Computed values

At the mBEEF level, cubic Ni4N shows a D(E) averaged from about 0.2 eV below to about 0.2 eV above EF of 1.029 states/eV per atom, a spin polarisation near the Fermi level of -59.97 % and a maximum spin magnetic moment on a single atom of 0.884 Bohr magnetons.
According to GFN1-xTB (tight binding), CuPt-ordered Ga0.5Al0.5As (ε_biax = -0.75% in the (0001) plane) has a strain energy per atom of 1.051 meV atom⁻¹ and an avg. in-plane stress (+ = tension) of -0.971 GPa.
According to DFT-PBEsol, TiSiC2 (space group P3m1) (-3% uniaxial strain along [0001]) has a calculated energy gap of 1.08 eV.
At the BEEF-vdW level, Br2 Cd1 F2 Rb2 (space group I4/mmm) (with the lattice vectors of Rb2CdF2Cl2) shows a lowest Γ-point phonon frequency excluding acoustic modes (imaginary reported as negative) of 46.12 cm-1.
According to r²SCAN+rVV10, Br1 Cl1 O2 Pb2 Zn1 (space group Cm) has a CBM effective mass of 0.44 m_0.
At the DFT-PBEsol level, half-Heusler TaPtGa (uniaxial [110] strain of -2%) shows a cell volume per atom of 17.8 Å³ per atom.
According to DFT-PBEsol, Cr1 O4 Pb2 (space group I4/mmm) has a density of 9.597 g cm⁻³, a ⟨dNN⟩ of 2.103 Å, a lattice parameter a of 3.777 Å, a unit cell dimension c of 12.86 Å and a mean distance between the lead site and the 9 closest atoms of 2.666 Å.
At the PET-OMat-S (machine-learned potential) level, Cu1 Ir2 Ta1 (space group I4/mmm) (remark: without LO-TO splitting) shows a highest Γ-point phonon frequency of 195 cm-1.
At the BEEF-vdW level, At6 Br3 La1 Sc2 (space group Cm) shows a cell volume per atom of 43.6 Å³ per atom.
At the DFT-PBEsol level, C6 Si5 Sn1 (space group P3m1) shows a bulk modulus B of 201 GPa.
According to MACE-MPA-0 (machine-learned potential), N4 Ta2 Ti1 V1 (space group P4mm) (remark: without LO-TO splitting) has a highest Γ-point phonon frequency of 602 cm-1.
At the DFT-HSE06 level, Bi2 O7 Sr2 (space group Imma) (ε_biax = +1% in the (010) plane) shows a lattice parameter a of 7.852 Å, a cell length b of 10.69 Å, a unit cell dimension c of 7.950 Å, a density of 7.021 g cm⁻³, a ⟨dNN⟩ of 2.146 Å and a smallest first-neighbour distance of strontium of 2.419 Å.
At the r²SCAN+rVV10 level, MoCu6Zn (space group P4/mmm) shows a cell volume per atom of 12.2 Å³ per atom.
When unstrained Co (P63/mmc) is measured, the ordered moment is 1.71 μB (powder, for Co). At the rMS-RPBEl level, alpha-Co (space group P6_3/mmc) (+4.5% [1-100]/[0001] shear strain) (remark: doubtful: the cells may differ in a second way, such as a distortion that only some of them made, so their differences needn't come from the stated change) shows a maximum spin magnetic moment on a single atom of 1.737 Bohr magnetons, a strain energy per atom of 2.757 meV atom⁻¹ and a shear stress of 2.792 GPa.
According to DFT-HSE06, AlMo7 (space group P4/mmm) has a bulk modulus B of 255 GPa.
At the HSE12 level, As1 Be4 Li4 P3 (space group Imm2) shows a calculated energy gap of 2.26 eV.
At the MACE-MPA-0 (machine-learned potential) level, Ba1 F6 Fe1 Zn1 (space group P312) shows a C44 of 27.40 GPa, a Poisson's ratio from the Hill-averaged bulk and shear moduli of 0.356, a longitudinal sound velocity vl (polycrystalline) of 4.195 km/s, a polycrystalline transverse sound velocity of 1.982 km/s and a θD from the mean sound velocity of 260.9 K.
At the AK13 level, KLiO (space group P4/nmm) shows a CBM effective mass of 1.09 m_0.
At the DFT (LDA) level, O3 S3 Sb1 Sc1 Zn2 (space group P1) (remark: doubtful: it includes the strain energy of another functional's geometry) shows an E_form of -1.47 eV per atom.
According to r²SCAN+D3(BJ)+SOC, S3 Se1 Sn1 Ti1 (space group Pm) has a calculated energy gap of 0.00 eV.
According to DFT-PBEsol, C1 Mg1 N2 (space group P6_3/mmc) (+0.75% [1-100]/[11-20] shear strain) (remark: without LO-TO splitting) has a highest Γ-point phonon frequency of 2281 cm-1.
According to DFT-r2SCAN, ZnGeAs2 (space group R3m) (on the lattice of ZnSnAs2) has a D(E) averaged from about 0.2 eV below to about 0.2 eV above EF of 0.153 states/eV per atom and a ⟨vF⟩ of 3.910 10⁵ m/s.
According to DFT-PBEsol, Al3 B2 P3 Sb2 (space group R3m) has a D(E) averaged from about 0.2 eV below to about 0.2 eV above EF of 0.156 states/eV per atom.
According to MACE-MPA-0 (machine-learned potential), LiRhNiIn (space group F-43m) has a cell volume per atom of 14.7 Å³ per atom.
At the r²SCAN+rVV10 level, Cu2 In1 Ni1 (space group P4/mmm) shows a cell volume per atom of 13.2 Å³ per atom.
At the optB86b-vdW level, Bi1 Ga3 In3 P5 (space group Cm) (remark: doubtful: it includes the strain energy of another functional's geometry) shows an E_form of -0.17 eV per atom.
Experiment gives Pd1 Zr2 (I4/mmm) a volume of 19.87 Å³/atom (diffraction). At the DFT-r2SCAN level, Pd1 Zr2 (space group Fmmm) shows a cell volume per atom of 20.0 Å³ per atom.
At the DFT-r2SCAN level, Bi1 I6 In1 K2 (space group R-3) shows a static dielectric constant of 18.9.
At the DFT-HSE06 level, Be3 Mg1 S2 Te2 (space group Amm2) shows a CBM effective mass of 0.36 m_0.
According to PET-OMat-S (machine-learned potential), wurtzite MgSe (space group P63mc) (+0.75% biaxial strain in the (11-20) plane) has a strain energy per atom of 0.643 meV atom⁻¹ and an avg. in-plane stress (+ = tension) of 0.502 GPa.
According to DFT-r2SCAN, Ca3 Zn1 (space group Pm-3m) (remark: doubtful) has a ⟨vF⟩ of 2.962 10⁵ m/s.
According to MACE-MPA-0 (machine-learned potential), Mg1 Ti1 Zn1 (space group P4/nmm) (remark: doubtful: it relaxed to a cell whose proportions differ from the given one's by over 8%) has a shear modulus (VRH average) of 21.15 GPa, a Hill-averaged Young's modulus of 57.22 GPa, a C11 of 93.17 GPa, a C12 of 37.51 GPa, a C13 of 63.95 GPa and a C33 of 67.12 GPa.